Computed values

compound; space group; case; theory; remark; highest zone-center phonon frequency [cm-1]; measured
LiCaRuGa₃; R3m; -; r2SCAN; without LO-TO splitting; 347; -
Ca₂Sc₆O; Fm3̄m; -; r2SCAN; without LO-TO splitting; 283; -
Ba₂PtAu; Amm2; at the lattice parameters of Ca₂PtAu; PET-OMat-S (machine-learned potential); without LO-TO splitting; 168; -
Zr₃Ta₃SiAs₂; P6̄2m; -; PBEsol; without LO-TO splitting; 449; -
Ta₂TiNb₃; R3̄m; at the lattice parameters of Ta₂Nb₃V; PBEsol; without LO-TO splitting; 385; -
CeCoGe3; I4mm; +1% uniaxial strain along [100]; PBEsol; without LO-TO splitting; 315; -
RbCsZn₂P₂; P3̄m1; -; HSE06; without LO-TO splitting; 309; -
LaRhP; I4₁md; -2.4% axial strain in the [110] direction; HSE06; without LO-TO splitting; 328; -
Ga₃AlAs₂Sb₂; P3m1; -3% (112̄0) biaxial strain, out-of-plane dimension fixed; PET-MAD-S 1.6 (machine-learned potential); without LO-TO splitting; 393; -
In₃Al₂P₂As₃; Imm2; shear strain of +4.5% between the [100] and [001] directions; HSE06; without LO-TO splitting; 407; -
Sc₉Hf₂Zr; Immm; -2.25% axial strain in the [010] direction; PBEsol; without LO-TO splitting; 211; -
RhCuAl₃; I4mm; -; MACE-MPA-0 (machine-learned potential); without LO-TO splitting; 308; -
yttrium sulfofluoride (YSF); Pnma; -3% (001) biaxial strain, out-of-plane dimension fixed; r2SCAN; without LO-TO splitting; 483; -
Cu₄HgO₅; I4/m; -; PBEsol; without LO-TO splitting; 661; -
TaW₂B₆; R3̄m; uniaxial strain ∥ [112̄0]: -1.5%, transverse dimensions constant; PBEsol; without LO-TO splitting; 930; -
ScPtCu₂; P4/mmm; under an applied pressure of 10 GPa; HSE06; without LO-TO splitting; 265; -
Ca2AuN; R-3m; -; PBEsol; without LO-TO splitting; 408; -
RbYSnBr₆; P312; -; r2SCAN; without LO-TO splitting; 193; -
Pb3Sn3Se2Te4; C2/m; -3% biaxial strain in the (010) plane; SevenNet-0 (machine-learned potential); without LO-TO splitting; 125; -
YIn₃GaN₅; R3m; -; PET-OMat-S (machine-learned potential); without LO-TO splitting; 614; -
Y₂CuSn; P4/mmm; -; PBEsol; without LO-TO splitting; 202; -
SiC; Cmmm; at 6 GPa; BEEF-vdW; "doubtful: the k-mesh, or the interpolation on it, may be too coarse; without LO-TO splitting"; 1442; SiC (3C (zinc blende), F-43m) at ambient pressure: highest zone-centre phonon = 797.5 cm⁻¹ (292 K, FTIR reflectance)
BaLiIn₃; I4̄m2; at the lattice parameters of BaZnIn₃; PBEsol; without LO-TO splitting; 292; -
LaMo₂Ga₂C; P4/mmm; at the lattice parameters of LaMo₂Si₂C; PBEsol; without LO-TO splitting; 588; -
TlSiS3; P-31m; -; r2SCAN+D3(BJ); without LO-TO splitting; 535; -
MgZn₄; I4/m; -; MACE-MPA-0 (machine-learned potential); without LO-TO splitting; 215; -
Mo₃S₅Te; Cm; -; r2SCAN+D3(BJ); without LO-TO splitting; 450; -
YAlF₆; Fm3̄m; +3% (001) biaxial strain, out-of-plane dimension fixed; PBEsol; without LO-TO splitting; 599; -
TlSe-type thallium indium telluride; I4/mcm; -; PBEsol; without LO-TO splitting; 182; -
GeSi₁₁; Pmm2; -; r2SCAN; without LO-TO splitting; 514; -
CdRuPdIn; F4̄3m; -; r2SCAN; without LO-TO splitting; 182; -
Nb₅Ru₃; P4/mmm; -; PBEsol; without LO-TO splitting; 235; -